1. V$_3$SnN (No. 221): LAK calculated energy band gap 0.00 eV
2. TlErTe2 (R-3m): HISS (remark: not the ground state; doubtful: the run may have ended in a false, metastable or unconverged electronic or spin state) calculated energy band gap 0.00 eV
3. Ba$_2$SrSeO$_6$ (No. 225), in the unit cell of Ba$_2$CaSeO$_6$: DFT-r2SCAN calculated energy band gap 3.89 eV
4. chalcopyrite magnesium silicon phosphide, under uniaxial strain of +1% in the [110] direction: DD-r²SCANH calculated energy band gap 2.18 eV; vs expt.: unstrained MgSiP2 (chalcopyrite, I-42d): band gap = 2.34 eV (UV-vis-NIR transmittance)
5. CoAl4 (I4/m): DFT-PBEsol calculated energy band gap 0.00 eV
6. Mg4Sc4CoNi (Cmmm): HISS calculated energy band gap 0.00 eV
7. IrPt$_2$Al$_3$ (No. 65), in the unit cell of IrCu$_2$Al$_3$: optB86b-vdW calculated energy band gap 0.00 eV
8. Sc$_7$In (No. 225): DFT-PBEsol calculated energy band gap 0.00 eV
9. TlCdFBr$_2$ (No. 11), (001) plane strained biaxially by +0.5%: DFT-HSE06 calculated energy band gap 4.20 eV
10. YGa$_4$AlP$_6$ (No. 156): DFT-HSE06 calculated energy band gap 1.77 eV
11. Cu2SnSTe2 (Cmc21): DFT-HSE06 calculated energy band gap 0.58 eV
12. Pt$_2$AgAu (No. 10): HISS calculated energy band gap 0.00 eV
13. Ti4AlN2S (P-6m2), on the lattice of Ti4AlC2S: HSE12s calculated energy band gap 0.00 eV
14. Ba$_2$InO$_3$Br (No. 129): evGW@r²SCAN calculated energy band gap 3.65 eV
15. VZn$_3$Cu$_2$ (No. 123): WC calculated energy band gap 0.00 eV
16. KGeSb (No. 156): DFT-PBEsol (remark: doubtful: the gap is so narrow that the bands may be crossed or inverted) calculated energy band gap 0.14 eV
17. CaZn3O4 (P-4m2): PBE0 calculated energy band gap 3.52 eV
18. gadolinium aluminate (GdAlO$_3$) (No. 167): r²SCANh calculated energy band gap 6.30 eV; vs expt.: GdAlO3 (Pnma): optical gap = 7.08 eV (host exciton energy)
19. YGaAl$_2$N$_4$ (No. 8): DFT-HSE06 calculated energy band gap 3.36 eV
20. BaIn$_2$Te$_4$ (No. 66): DFT-HSE06 calculated energy band gap 1.75 eV
21. HfZrRu2Sb2 (P-4m2), -1.2% uniaxial strain along [110]: rVV10 calculated energy band gap 0.00 eV
22. Cu$_7$Ge (No. 225), [110], [001] shear strain component = +1.5%: HISS+SOC calculated energy band gap 0.00 eV
23. BaPtZnAl2 (I4mm): HSEsol+SOC calculated energy band gap 0.00 eV
24. TeS2 (R-3m), -3% biaxial strain in the (0001) plane: HSE06+D3 calculated energy band gap 1.05 eV